Simulation summary

Within DFT-PBEsol, HfTiAuCu(110) surface (P4mm, no. 99) (9.3 Å film) is found to have a calculated band gap of 0.0 eV.
Within DFT (LDA), VAl12 (Im-3, no. 204) is found to have a calculated band gap of 0.0 eV.
MgCd2HgTe4(11-20) surface (P3m1, no. 156) (11.5 Å film) was studied in N12-SX, where its calculated band gap equals 2.0 eV.
The (100) surface of MgHfBi (P4/nmm) (4.3 Å film) was studied in DFT-HSE06, where its calculated band gap equals 0.0 eV.
Within MVS, Ru4IrRhCo8 (Pm, no. 6) is found to have a calculated band gap of 0.0 eV.
Within M06-SX, AlGeS3 (P-31m, no. 162) is found to have a calculated band gap of 3.0 eV.
Within DFT-HSE06, Nb5Mo(110) surface (P4/mmm, no. 123) (4.6 Å film) is found to have a calculated band gap of 0.0 eV.
Within DFT-PBEsol, Rh8Cu(110) surface (I4/mmm, no. 139) (11.3 Å film) is found to have a calculated band gap of 0.0 eV.
Within rev-vdW-DF2, V2Pd (P4/nmm, no. 129) is found to have a calculated band gap of 0.0 eV.
MoRh4 (I4/m, no. 87) was studied in DFT-HSE06, where its calculated band gap equals 0.0 eV.
Within DFT (LDA), YFe2GeP (I4mm, no. 107) is found to have a calculated band gap of 0.0 eV.
CrIr5(10-10) surface (P-62m, no. 189) (12.2 Å film) was studied in DFT-HSE06, where its calculated band gap equals 0.0 eV.
BaLa5Sb6 (C2/m, no. 12) was studied in BLYP, where its calculated band gap equals 0.0 eV.
Sn2Si5C(010) surface (Cm, no. 8) (7.7 Å film) was studied in DFT-HSE06 (remark: doubtful), where its calculated band gap equals 0.3 eV.
The (11-20) surface of Mo3Ru2Ni (P-6m2) (5.4 Å film) was studied in DFT-HSE06, where its calculated band gap equals 0.0 eV.
Within HISS, KTlInTiCl6 (R3, no. 146) (remark: doubtful) is found to have a calculated band gap of 3.6 eV.
The (0001) surface of Ag3Al4 (R-3m) (15.2 Å film) was studied in DFT-r2SCAN, where its calculated band gap equals 0.0 eV.
Within DFT-HSE06, Ag4Hg2Sn2Se3STe4 (Cm) is found to have a calculated band gap of 0.2 eV.
GaB2P2Sb(11-20) surface (P3m1, no. 156) (5.4 Å film) was studied in DFT-r2SCAN, where its calculated band gap equals 0.0 eV.
Within DFT-PBEsol, Mg8PdAu2(001) surface (Immm, no. 71) (18.7 Å film) is found to have a calculated band gap of 0.0 eV.
Within DFT-PBEsol, Ti3B4(100) surface (Immm, no. 71) (7.6 Å film) is found to have a calculated band gap of 0.0 eV.
rhombohedral chromium(III) chloride was studied in r²SCAN+rVV10, where its calculated band gap equals 2.3 eV. As measured, it has an optical gap of 1.76 eV (single crystal, low-temperature absorbance).
Within DFT-HSE06, ZrTi2Pd5 (Imm2) is found to have a calculated band gap of 0.0 eV.
Within r²SCAN+D4, Ag2CdAlTe4 (C2, no. 5) is found to have a calculated band gap of 0.0 eV.